Formula & Symmetry & Case & Method & Remark & Result & measured \\
\hline
In$_4$N$_3$Cl$_3$ & Cm & +1% (001) biaxial strain, out-of-plane dimension fixed & GGA-PBE & - & strain energy per atom 1.309 meV atom⁻¹; average in-plane stress (σ$_{xx}$ + σ$_{yy}$)/2 (tensile > 0) 0.906 GPa & - \\
wurtzite InAs & P6$_3$mc & - & AM05 & - & cell volume per atom 28.9 Å3/atom & InAs (F-43m): volume = 27.79 Å³/atom (diffraction) \\
H$_{12}$CuSnN$_2$O$_6$ & P$\bar{1}$ & - & r2SCAN+D3(BJ) & - & cell volume per atom 7.5 Å3/atom & volume = 7.88 Å³/atom (diffraction) \\
PtAgCu$_2$ & P4/mmm & - & PET-OMAD-S (machine-learned potential) & without LO-TO splitting & top zone-centre optical mode 231 1/cm & - \\
Ca$_2$OsH$_6$ & Fm$\bar{3}$m & - & GW (G₀W₀@PBE) & - & calculated direct gap E$_g$,dir 4.249 eV & - \\
In$_2$Ga$_2$Al$_3$P$_7$ & I$\bar{4}$m2 & -1% uniaxial deformation along [001] & GGA-PBEsol & - & lattice constant a 3.954 Å; lattice parameter c 38.65 Å; density 3.665 g cm⁻³; nearest-neighbor distance averaged over all atoms 2.391 Å; distance from phosphorus to the closest atom in its first coordination shell 2.367 Å; first-shell P bond distance (max.) 2.513 Å & - \\
InGaAl3As5 & R3m & +1.5% biaxial strain in the (0001) plane, other dimensions held & GGA-PBE & doubtful: the gap is so narrow that the bands may be inverted & electron band mass 0.03 m_e & - \\
ordered Zn$_{1.5}$Cd$_{0.5}$SnO$_4$ & Pm & - & GGA-PBEsol & - & hole effective mass m$_h$* harmonically averaged over directions 1.287 m_e & - \\
PbSi$_7$C$_8$ & R3m & - & GFN1-xTB (tight binding) & - & calculated band gap 1.46 eV & - \\
ordered W$_{0.5}$Mo$_{0.5}$Al$_5$ & P312 & - & EAM (force field) & - & bulk modulus K 69 GPa & - \\
CdHgZnSe$_3$ & P3m1 & - & PBE+D3(BJ) & doubtful: the gap is so narrow that the bands may be crossed or inverted & calculated band gap 0.10 eV & - \\
GaAl4P5 & I-4m2 & -0.5% biaxial strain in the (001) plane & GGA-PBE & - & lattice strain Δd/d$_0$ of the (001) planes 0.475 % & - \\
In$_3$AsSb$_2$ & I$\bar{4}$m2 & biaxially strained by -0.75% in the (100) plane & LAK & - & calculated direct gap E$_g$,dir 0.275 eV & - \\
1T-SnSe$_2$ & - & +2.25% uniaxial deformation along [11$\bar{2}$0] & PET-OMat-S+D3(BJ) (machine-learned potential) & - & minimum optical phonon frequency ω$_{min}$ at the Γ point (imaginary modes negative) 126.2 1/cm & - \\
PbCaTi$_2$O$_6$ & R3m & -3% (0001) biaxial strain, out-of-plane dimension fixed & GGA-PBEsol & - & strain energy per atom 29.33 meV atom⁻¹; average in-plane stress (σ$_{xx}$ + σ$_{yy}$)/2 (tensile > 0) -13.69 GPa & - \\
ordered W$_{0.125}$Mo$_{0.875}$ & P2/m & biaxially strained by +1.2% in the (100) plane & EAM (force field) & - & strain energy per atom 6.324 meV atom⁻¹; average in-plane stress (σ$_{xx}$ + σ$_{yy}$)/2 (tensile > 0) 5.333 GPa & - \\